Calculated properties

crystal & space group & case & functional & remark & result & expt. \\
\hline
AgBC4N4 & P-43m & uniaxial strain ∥ [001]: -1% & DFT (LDA) & - & ⟨ε∞⟩ 2.531; n∞ (orientational average) 1.591; ne − no -0.007 & - \\
Zr2Ta2Au & I4/mmm & - & DFT (PBEsol) & without LO-TO splitting & top zone-centre optical mode 192 cm^-1 & - \\
InGa5P3Sb3 & P3m1 & - & PET-MAD-S 1.6 (machine-learned potential) & - & V/N 25.3 Å^3/atom & - \\
ZrP2O6F2 & P-3m1 & - & r2SCAN+D3(BJ) & - & unit-cell edge length a 5.460 Å; density 3.181 g/cm3; mean nearest-neighbor separation 1.566 Å & - \\
CaSnSSe & Pmm2 & - & hybrid DFT (HSE06) & - & average electron effective mass 0.19 mₑ & - \\
Al5AsSb4 & R3m & - & DFT (LDA) & - & V/N 27.1 Å^3/atom & - \\
K2TiRuO6 & Fm-3m & - & SevenNet-0 (machine-learned potential) & - & V/N 12.2 Å^3/atom & - \\
Cs3KSe2 & P-4m2 & - & DFT (PBEsol) & - & V/N 45.3 Å^3/atom & - \\
Mo3IrPt2 & P4/mmm & - & rev-vdW-DF2 & - & calculated band gap 0.00 eV & - \\
Ca2V2O7 & P-1 & - & hybrid DFT (HSE06) & - & calculated minimum direct band gap 4.593 eV & band gap 2.67 eV (powder, UV-visible absorption edge) \\
ScAlWO6 & P312 & - & DFT (r2SCAN) & - & enthalpy of formation -3.00 eV per atom & - \\
Sc2WMo & P4mm & - & DFT (r2SCAN) & - & product of resistivity and electron mean free path in the ab plane 12.36 10⁻¹⁶ Ω m²; c-axis resistivity–mean free path product 28.16 10⁻¹⁶ Ω m² & - \\
TiCoAgCu & P4mm & at 4 GPa & DFT (PBEsol) & - & average DOS within approximately ±0.2 eV of the Fermi level 0.900 states/eV per atom; average electron speed at the Fermi level 2.136 10⁵ m/s; direction-averaged Drude plasma frequency 3.699 eV; intraband plasma energy for polarisation parallel to the basal plane 4.131 eV; c-axis Drude plasma frequency 2.631 eV; directionally averaged resistivity–mean free path product 11.61 10⁻¹⁶ Ω m² & - \\
Mg3HgTe4 & P-43m & uniaxial strain ∥ [001]: +1.5% & DFT (PBEsol) & - & calculated band gap 1.14 eV & - \\
Zr6Cr3IrPt2 & Cmmm & - & hybrid DFT (HSE06) & - & average DOS within approximately ±0.4 eV of the Fermi level 0.564 states/eV per atom; DOS spin polarization near EF -17.91 %; maximum atom-resolved spin moment 3.440 μB & - \\
Sr2Li2SSeF2 & P4mm & - & EV93 & doubtful & hole effective mass (harmonic mean over directions) 0.980 mₑ & - \\